Calculated properties

formula & symmetry & case & functional & result & lab value \\
\hline
NbRu2Fe & P4/mmm & (110) surface, 4.4 Å film & LDA (VWN) & density of states within about 0.2 eV of the Fermi energy 1.306 states/eV per atom; spin polarization P close to the Fermi level 0.23 %; largest on-site spin moment 2.751 μB & - \\
Al$_{4}$Co$_{6}$RhAg$_{5}$ & Fmm2, orthorhombic & - & HSE06 & density of states within about 0.4 eV of the Fermi energy 0.275 states/eV per atom; spin polarization P close to the Fermi level -1.82 %; largest on-site spin moment 2.120 μB & - \\
CsKAgSb & Ama2 & neutral K vacancy, 32-atom cell & DD-r²SCANH & calculated largest spacing between adjacent energy levels near the Fermi level 1.447 eV; largest on-site spin moment 0.212 μB & - \\
Fe$_{6}$MgGe$_{6}$ & P6/mmm, hexagonal & - & CHGNet 0.3.0 (machine-learned potential) & atomic volume 14 Å³/atom & volume = 13.76 Å³/atom (diffraction) \\
L12 Ir$_{3}$Ta & Pm-3m, cubic & Fe substituting for Ir (Fe$_{Ir}$), 1 out of 24 & vdW-DF-cx & density of states within about 0.4 eV of the Fermi energy 0.489 states/eV per atom & - \\
ZnYMgCa & P4mm, tetragonal & (110) surface, 7.6 Å thick film & r2SCAN & density of states within about 0.2 eV of the Fermi energy 0.877 states/eV per atom & - \\
Ni$_{8}$Co$_{4}$FeMn & Cm, monoclinic & - & PET-OMat-S (machine-learned potential) & arithmetic mean of the Voigt and Reuss shear moduli 91.75 GPa; VRH-averaged elastic modulus E 230.9 GPa; maximum phonon frequency at Γ (simulation cell) 290.3 1/cm; formation energy referenced to the R3m phases of FeCo$_{2}$Ni$_{4}$ and MnCo$_{2}$Ni$_{4}$ 1.553 meV atom⁻¹; isotropic Poisson ratio (VRH) 0.259; v$_{L}$ (polycrystal) 5.629 km s⁻¹ & - \\
In$_{4}$ZnBa & Cmcm, orthorhombic & (110) surface, 13.5 Å thick film & LDA & calculated E$_{g}$ 0.0 eV & - \\
SiO$_{2}$ & P1, triclinic & - & PBEsol+SOC & calculated largest spacing between adjacent energy levels near the Fermi level 5.802 eV; calculated HOMO-LUMO gap 5.802 eV & SiO2 (amorphous, fused silica): band gap = 9.0 eV (298 K) \\
InKGe$_{2}$O$_{6}$ & C2/c, monoclinic & P substituting for O (P$_{O}$) (site 2 of 3), 1 out of 24 & r²SCAN+D3(BJ)-ATM & net μ$_{spin}$ per cell 1 μB; largest on-site spin moment 0.438 μB & - \\
Al$_{3}$Ga$_{2}$P$_{3}$Sb$_{2}$ & Cm, monoclinic & Si substituting for Sb (Si$_{Sb}$) (site 2 of 2), 1 out of 6 & r2SCAN & lattice constant a 13.45 angstrom; unit-cell parameter b 3.966 angstrom; c 9.935 angstrom; mean distance between the dopant and its 4 nearest neighbours 2.428 angstrom; change in cell volume per atom -1.922 % & - \\
Al$_{11}$RuY & C2/m, monoclinic & Sc substituting for Y (Sc$_{Y}$), 1 out of 4 & HSE06 & substitution energy E$_{sub}$ 0.8 eV & - \\
rock-salt GaN & Fm-3m & - & HSE06 & calculated largest spacing between adjacent energy levels near the Fermi level 1.902 eV; calculated HOMO-LUMO gap 1.902 eV & GaN (P63mc): band gap = 3.42 eV (direct) \\
PdF$_{5}$ & C2/c, monoclinic & neutral F monovacancy (V$_{F}$) (site 3 of 3), supercell size: 36 atoms & rVV10 & density of states within about 0.4 eV of the Fermi energy 0.914 states/eV per atom & - \\
NiMo$_{2}$ & I4/mcm, tetragonal & (101) surface, 9.2 Å thick film & r2SCAN & E$_{vac}$ − E$_{F}$ 4.6 eV & - \\
CuPd$_{2}$CoFe$_{4}$ & P4/mmm, tetragonal & - & MACE-MPA-0 (machine-learned potential) & atomic volume 13 Å³/atom & - \\